formula  symmetry  system  theory  remark  result  measured
ScTiP  P4/nmm  -  r2SCAN+rVV10  -  elongation of the Wulff shape 1; equilibrium crystal shape (ECS) flatness 1.171; area fraction of the dominant facet family in the Wulff shape 43 %; ⟨γ⟩_Wulff 1.79 J/m^2; formation energy of a 5 nm nanoparticle -1.025 eV per atom; equilibrium morphology sphericity 0.92  -
Ba2MgN2  I4/mmm  -  r2SCAN  -  formation energy per atom -0.52 eV per atom  -
Mo3Rh4  Cmcm  (001) surface  RPBE  -  ΔE_CO* (RPBE) -1.60 eV  -
LuCuO2  R-3m  -  r2SCAN+rVV10  -  theoretical density 7.84 g/cc; energy above the lowest-energy combination of other phases 48 meV per atom; cohesive energy 6.21 eV per atom  -
CaY2Te4  C2/m  elements: metals  r2SCAN+rVV10  -  formation energy of the most stable exchange antisite pair 0.40 eV  -
Ni12SiAs3  P4/mmm  -  r2SCAN  -  shear modulus 75 GPa; Young's modulus E 202 GPa  -
Tm5MgIn3  P63/mcm  (10-10) surface plane  r2SCAN  -  E_vac − EF 3.94 eV  -
Nd3GaC3  P63/m  -  r2SCAN+D4  -  bulk modulus B 101 GPa  -
Ge  P43212  -  r2SCAN  -  theoretical density 5.77 g/cc; energy above the lowest-energy combination of other phases 177 meV per atom; cohesive energy 3.70 eV per atom  density = 5880 kg/m³ (γ, tP12, metastable, decompressed from high pressure); Ge (diamond, Fd-3m): cohesive energy = 3.85 eV per atom (0 K)
Rb3LaSb2O6  P-3m1  -  HSE06  -  calculated Eg (direct) 4.34 eV; theoretical density 4.69 g/cc; energy above the lowest-energy combination of other phases -55 meV per atom  -
TiAl3-type Pd3In  I4/mmm  (112) surface  r2SCAN  on (112), O next to In and Pd, H to Pd  adsorption energy ΔE_ads of H2O dissociated into neighboring fragments, calculated with r2SCAN -0.21 eV  -
Gd3AlO6  Cmc21  -  harmonic phonons (r2SCAN, with PBEsol's Born charges)  -  lowest zone-center optical phonon frequency from r2SCAN (imaginary modes shown as negative) 73 1/cm; r2SCAN frequency of the highest-lying Γ phonon before the LO-TO correction 744 1/cm; r2SCAN frequency of the softest cell-doubling mode (imaginary shown as negative) 59 1/cm; max. imag. phonon freq. (r2SCAN, listed as negative, 0 if none) 0 1/cm; upper limit of the r2SCAN phonon spectrum 775 1/cm; average phonon frequency ⟨ω⟩ calculated with r2SCAN 341 1/cm  -
PaFeAl  C2/m  -  r2SCAN  -  formation energy per atom -0.34 eV per atom  -
MoNiP  Pnma  -  r2SCAN  -  average volume per atom 12.2 Å3/atom  MoNiP (P-62m): volume = 12.24 Å³/atom (diffraction)
VCo2Ga4  R-3m  -  r2SCAN  -  maximum on-site magnetic moment 1.20 μ_B; saturation magnetisation μ_0M_s 0.00 T; abs(P(EF)) 0.00 %; magnetic energy difference ΔE = E_other − EFM (lowest-energy other order) -37 meV per magnetic atom  -
Y5BS4  I4/m  -  r2SCAN+rVV10  -  theoretical density 4.67 g/cc; energy above the lowest-energy combination of other phases 6 meV per atom; cohesive energy 6.05 eV per atom; N(EF) 0.27 per eV per atom  -
CdUF6  Fm-3m  (311) surface plane  r2SCAN+rVV10  may be polar  surface energy 0.53 J/m^2  -
CaSnO3  R-3  -  TASK  -  calculated Eg^dir − Eg (TASK) 0.32 eV  -
MnCu12Ga3  P4/mmm  -  r2SCAN  -  bulk modulus B 145 GPa  -
Ti3O5  C2/m  no spin  r2SCAN  -  average volume per atom 10.8 Å3/atom  Ti3O5 (C2/m): volume = 10.93 Å³/atom (diffraction)
CaMg3Si4O12  C2  -  NEVPT2  -  Ni²⁺ ³T_2 absorption band energy 1.015 eV; Ni²⁺ ³T_1(F) absorption band energy 1.73 eV; Ni²⁺ ³T_1(P) band position 3.33 eV  -
jeppeite (K2Ti6O13)  -  -  HSE06  -  calculated bandgap energy 4.55 eV  band gap = 3.5 eV (powder)
Pt2Te  P63/mmc  O_i  r2SCAN  -  relaxation volume of one O interstitial 11.2 Å^3; O-induced change in net cell magnetic moment (one atom added) 0.00 μ_B  -
Lu7Nb8VC16  P-1  compare: mixture  RPBE  -  volume V from the Hammer–Hansen–Nørskov functional (RPBE) 12.50 Å3/atom; E_form (GGA-RPBE) -0.445 eV per atom  -
ZrTi2Co3  P4/mmm  (103) surface plane  r2SCAN  -  E_vac − EF 4.05 eV  -
Zn32O16TeSe15  I-4  (110) surface plane  r2SCAN  -  surface energy 0.55 J/m^2  -
Hg4CdSe4S  I-4m2  -  r2SCAN+rVV10  -  shear modulus 13 GPa; Young's modulus E 35 GPa  -
NaCu3Te2  R-3m  -  r2SCAN+rVV10  -  theoretical density 6.42 g/cc; energy above the lowest-energy combination of other phases 55 meV per atom; cohesive energy 3.37 eV per atom  -
stannite Cu2ZnGeS4  I-42m  -  r2SCAN  -  average volume per atom 18.5 Å3/atom  -
ScMoGe  Pnma  -  r2SCAN  -  theoretical density 6.77 g/cc; energy above the lowest-energy combination of other phases -5 meV per atom; cohesive energy 5.12 eV per atom; N(EF) 0.45 per eV per atom  -
Ga11Si36C36SbN12  Cm  -  HSE06  -  calculated electronic band gap Eg with SOC included 1.33 eV  -
Ni3Si4  R-3m  O_i  r2SCAN  -  relaxation volume of one O interstitial 9.0 Å^3; O-induced change in net cell magnetic moment (one atom added) 0.00 μ_B  -